First-principles data

| formula | symmetry | system | theory | result | experiment |
|---|---|---|---|---|---|
| Mn3Cr2V | #123 | - | r2SCAN | cell parameter a 2.814 Å; length of lattice vector c 8.440 Å | - |
| Cu6Mg6Ca | #12 | - | r2SCAN | cell parameter a 10.54 Å; lattice parameter b 9.144 Å; length of lattice vector c 5.165 Å | - |
| CaYNi2As2 | P-3m1 | Sb substituting for As, 25% Sb | r2SCAN | cell parameter a 4.075 Å; length of lattice vector c 8.147 Å; mean distance between the dopant and its 3 nearest neighbours 2.381 Å; ΔV/V (per-atom volumes) 4.371 % | - |
| SnRbSe2S | #2 | tellurium dopant on a sulfur site (Te_S), 10% Te-doped | r2SCAN | cell parameter a 6.960 Å; lattice parameter b 7.382 Å; length of lattice vector c 7.951 Å; mean distance between the dopant and its 2 nearest neighbours 2.818 Å; ΔV/V (per-atom volumes) 1.436 % | - |
| Co9Ir | #187 | nickel dopant on a cobalt site (Ni_Co) (site 4 of 5), 2.78% Ni-doped | PBEsol | cell parameter a 2.518 Å; length of lattice vector c 19.91 Å; mean distance between the dopant and its 12 nearest neighbours 2.479 Å; ΔV/V (per-atom volumes) 0.035 % | - |
| Al4Sb3P | P-43m | Si substituting for Sb, 8.33% Si | r2SCAN | cell parameter a 5.967 Å; mean distance between the dopant and its 4 nearest neighbours 2.448 Å; ΔV/V (per-atom volumes) -1.516 % | - |
| MnB2 | #191 | nitrogen dopant on a boron site (N_B), 1/16 substitution | PBEsol | cell parameter a 2.955 Å; length of lattice vector c 2.961 Å; mean distance between the dopant and its 3 nearest neighbours 1.581 Å; ΔV/V (per-atom volumes) 0.710 % | - |
| NiCo4Fe3B4 | #38 | - | PBEsol | cell parameter a 6.963 Å; lattice parameter b 4.159 Å; length of lattice vector c 7.030 Å | - |
| Al2InBP4 | #38 | - | r2SCAN | cell parameter a 3.782 Å; lattice parameter b 7.661 Å; length of lattice vector c 10.75 Å | - |
| Ni6Sb | P4/mmm | - | r2SCAN | cell parameter a 3.496 Å; length of lattice vector c 7.221 Å | - |
| CoSc4Sb | #15 | - | r2SCAN | cell parameter a 8.274 Å; lattice parameter b 12.38 Å; length of lattice vector c 5.578 Å; density 4.578 g/cm^3; ⟨dNN⟩ 2.675 Å; β (conventional cell) 113.7 deg | - |
| ordered In0.25Ga0.5Al0.25Se | #156 | - | r2SCAN+D3(BJ) | cell parameter a 3.810 Å; length of lattice vector c 32.86 Å | - |
| ordered In0.75Ga0.25Se0.5S0.5 | #156 | - | r2SCAN+D3(BJ) | cell parameter a 3.872 Å; length of lattice vector c 32.92 Å | - |
| ZnLiBO3 | #2 | gallium dopant on a boron site (Ga_B) (site 2 of 2), 1/8 substitution | r2SCAN | cell parameter a 5.073 Å; lattice parameter b 6.210 Å; length of lattice vector c 8.098 Å; mean distance between the dopant and its 3 nearest neighbours 1.793 Å; ΔV/V (per-atom volumes) 4.494 % | - |
| BaMnCO3F2 | P63/m | - | r2SCAN | cell parameter a 4.915 Å; length of lattice vector c 9.832 Å | a = 4.912, c = 9.919 Å (diffraction) |
| AlCu3 | #223 | lead dopant on an aluminum site (Pb_Al), 1/8 substitution | r2SCAN | cell parameter a 4.658 Å; mean distance between the dopant and its 12 nearest neighbours 2.763 Å; ΔV/V (per-atom volumes) 3.184 % | - |
| cubic perovskite TiSrO3 | - | gadolinium dopant on a titanium site (Gd_Ti), 25% Gd-doped | PBEsol | cell parameter a 4.003 Å; mean distance between the dopant and its 6 nearest neighbours 2.130 Å; ΔV/V (per-atom volumes) 8.867 % | - |
| inverse perovskite InTi3N | - | bismuth dopant on an indium site (Bi_In), 1/8 substitution | r2SCAN | cell parameter a 4.198 Å; mean distance between the dopant and its 12 nearest neighbours 2.954 Å; ΔV/V (per-atom volumes) 1.251 % | - |
| PbSb2O6-type MnSb2O6 | - | - | r2SCAN | cell parameter a 5.216 Å; length of lattice vector c 4.639 Å | a = 5.207, c = 4.663 Å (298 K, diffraction) |
| ZnMg2O3 | #65 | - | HSE06 | cell parameter a 4.229 Å; lattice parameter b 12.69 Å; length of lattice vector c 4.226 Å; density 4.745 g/cm^3; ⟨dNN⟩ 2.105 Å; smallest interatomic separation 2.088 Å | - |
| Ga11PdCa | #2 | - | r2SCAN | cell parameter a 5.177 Å; lattice parameter b 6.622 Å; length of lattice vector c 7.869 Å | - |
| ZrSe2I2 | - | sheet | HSE06 | cell parameter a 7.383 Å; lattice parameter b 12.79 Å; thickness d from the bottommost to the topmost atom 4.264 Å | - |
| Mg6SSe5 | #12 | - | HSE06 | cell parameter a 6.629 Å; lattice parameter b 11.48 Å; length of lattice vector c 6.626 Å; density 4.000 g/cm^3; ⟨dNN⟩ 2.670 Å; β (conventional cell) 109.5 deg | - |
| AuSrP | #187 | - | r2SCAN | cell parameter a 4.303 Å; length of lattice vector c 4.350 Å; density 7.513 g/cm^3; ⟨dNN⟩ 2.757 Å; smallest interatomic separation 2.484 Å | - |